Calculated properties

With TPSS, we obtain for Sn$_2$ZrAg$_2$Sr [R3m] a mean density of states in a window of roughly ±0.2 eV centred on E$_F$ of 0.209 states/eV per atom.

Experimentally, unstrained TiO2 (P42/mnm) has a volume of 10.38 Å³/atom (diffraction). With MACE-MPA-0 (machine-learned potential), we obtain for rutile (TiO$_2$) ((001) in-plane biaxial strain of -0.5%) a V/N of 10.6 Å³/atom.

In the lab, unstrained ScN (Fm-3m) shows a volume of 10.94 Å³/atom (diffraction). Calculations on h-ScN [P63/mmc] (-2% uniaxial strain along [0001]) with DFT (PBEsol) yield a V/N of 13.0 Å³/atom.

With PET-OMat-S (machine-learned potential), we obtain for IrTiGe$_2$ [Pmn2$_1$] a heat of formation of -0.42 eV atom⁻¹.

Calculations on InVCSn [P3m1] with revTPSS yield a net magnetic moment μ of 0.19 μB per atom.

Calculations on AlGaSc$_2$N$_4$ [Imm2] with DFT (PBEsol) yield a harmonic mean of the directional hole effective masses of 0.327 m₀.

Calculations on Al$_2$GaMn$_2$Ge [P4mm] with DFT-LDA yield a net magnetic moment μ of 0.67 μB per atom.

Calculations on AlGa$_2$Sb$_3$ [Imm2] with HSE06@PBE yield a theoretical minimum direct band gap of 0.801 eV.

Calculations on Cd$_6$PbS$_7$ [R3m] with DFT (PBE) yield a CBM effective mass of 0.21 m₀.

Calculations on wurtzite SiGe [P6$_3$mc] ((0001) in-plane biaxial strain of +1.2%) with vdW-DF-cx yield a minimum optical phonon frequency ω$_{min}$ at the Γ point (imaginary modes negative) of 62.86 cm-1.

In experiments on PtCoO2 (R-3m), the band gap is 0 eV (delafossite 3R, metallic, no gap). With r2SCAN meta-GGA, we obtain for PtCoO2 [R-3m] a theoretical band gap E$_g$ of 0.00 eV.

Calculations on TiHgNSb [P3m1] with DFT-LDA (remark: doubtful) yield a mean density of states in a window of roughly ±0.2 eV centred on E$_F$ of 0.151 states/eV per atom.